Crystal; Space group; System; measured; Theory; Remark; Result
BaPbHgO2Cl2; Cm, no. 8; -; -; HSE06; -; "calculated min. direct gap 4.239 eV; Voigt–Reuss–Hill shear modulus 13.26 GPa; polycrystalline Young's modulus (Hill) 34.82 GPa; ν_H 0.313; aggregate compressional wave velocity V_P 2.757 km/s; transverse wave speed c_T in a polycrystalline solid 1.438 km/s"
HfTi2Fe3Rh3Ga3; Imm2, no. 44; -; -; HSE06; doubtful; calculated min. direct gap 0.865 eV
Ba2Al2O5; P4/mmm, no. 123; pressure: 20 GPa; -; SCAN; -; calculated min. direct gap 1.411 eV
MgSnF6; P312, no. 149; -; -; HSE06; -; "calculated min. direct gap 7.601 eV; Voigt–Reuss–Hill shear modulus 35.69 GPa; polycrystalline Young's modulus (Hill) 86.03 GPa; C11 76.36 GPa; C12 24.95 GPa; C13 32.83 GPa"
In5Ga3Se8; P3m1, no. 156; -; -; HSE06@PBE; -; calculated min. direct gap 1.102 eV
ZnPb2Sn3Te5Se; Cm; -; -; PBEsol; -; calculated min. direct gap 0.550 eV
InSe; C2/m, no. 12; uniaxial strain ∥ [100]: -2%; unstrained InSe (rhombohedral, R3m): smallest direct gap = 1.35 eV; HSE06+D3; doubtful: the k-points may have missed a band edge, or a crossing of bands; calculated min. direct gap 2.169 eV
CsYCdCl6; P312, no. 149; -; -; AM05; -; calculated min. direct gap 4.182 eV
Cd2Nb2O7; C2/m, no. 12; lattice fixed to that of Ca2Nb2O7; -; HSE06; -; calculated min. direct gap 4.864 eV
NaScS2; P63/mmc; -; -; revM06; -; calculated min. direct gap 5.162 eV
C2N2S2Se; Pnma, no. 62; pressure: 1 GPa; -; rVV10; -; calculated min. direct gap 1.968 eV
AgCd2SbSe4; Cm; -; -; r2SCAN; -; calculated min. direct gap 1.274 eV
C12H16NiO2S8; P-1, no. 2; pressure: 2 GPa; -; HSE06+D3(BJ); -; "calculated min. direct gap 0.855 eV; m_h* (harmonic average over directions) 1.104 m_0"
fergusonite LuNbO4; C2/c, no. 15; +4.5% biaxial strain parallel to (001); -; HSE06; -; "calculated min. direct gap 5.442 eV; median energy of optical transitions 9.981 eV"
Zn3SSeTe; Imm2; +3% uniaxial strain along [010], other dimensions held; -; HSE06@PBE; -; calculated min. direct gap 1.783 eV
CB4Cl6O; R3m, no. 160; pressure: 1 GPa; -; TASK; -; calculated min. direct gap 5.232 eV
Mg2CdZnTe4; Pm; -; -; AK13; -; calculated min. direct gap 2.394 eV
Pb5ZnS3Te3; P3m1; on the lattice of Pb5CdS3Te3; -; r²SCANh; -; "calculated min. direct gap 1.462 eV; median energy of optical transitions 3.233 eV"
Na2SnCl4I2; I4/mmm, no. 139; -; -; GW (G0W0 from r²SCAN); -; "calculated min. direct gap 4.008 eV; median energy of optical transitions 9.974 eV"
Ba3PbO5; P-43m; -; -; DD-RSH-CAM; -; calculated min. direct gap 2.640 eV
SbOBr; P4/nmm; +1.5% biaxial strain in the (001) plane; -; rev-vdW-DF2; -; calculated min. direct gap 1.706 eV
CaZrPb2O6; P4mm, no. 99; lattice fixed to that of CaTiPb2O6; -; SCAN; -; calculated min. direct gap 2.330 eV
Pb2HgZn2Te5; R3m; -; -; HSE06; -; calculated min. direct gap 1.335 eV
PtTl2F6; P-3m1; +3% uniaxial strain along [1-100], other dimensions held; -; PBEsol; -; calculated min. direct gap 2.268 eV
CuAu-ordered CuInS2; P-4m2; -1% uniaxial strain along [110]; unstrained CuInS2 (chalcopyrite, I-42d): band gap = 1.53 eV (single crystal, 300 K, spectroscopic ellipsometry); r2SCAN; -; calculated min. direct gap 0.338 eV
CaSbAsO6; P-31m; -; -; GW (G0W0 from r²SCAN); -; calculated min. direct gap 5.662 eV
MgZrSe2; P63/mmc; -; -; WC; -; calculated min. direct gap 0.855 eV
BaCu2Se2; Pnma, no. 62; -1.5% biaxial strain parallel to (001); BaCu2Se2 (Pnma): optical gap = 1.8 eV (roughly, at room temperature, by optical transmission and diffuse reflectance, on a polycrystal); evGW@r²SCAN; -; "calculated min. direct gap 1.300 eV; median energy of optical transitions 4.723 eV"
CaCu2GeSe4; I-4, no. 82; -; -; PBEsol; -; calculated min. direct gap 0.260 eV
SiGe; Pnnm; on the lattice of SiSn; -; r²SCANh; -; calculated min. direct gap 0.242 eV
ZnTa2O6; C2, no. 5; -2.4% biaxial strain parallel to (001); unstrained ZnTa2O6 (Pbcn): band gap = 4.36 eV; LAK; -; calculated min. direct gap 4.804 eV
vacancy-ordered double perovskite Cs2PtCl6; -; uniaxial strain ∥ [110]: -0.8%; unstrained Cs2PtCl6 (Fm-3m): optical gap = 2.16 eV (powder); PBEsol; -; calculated min. direct gap 1.940 eV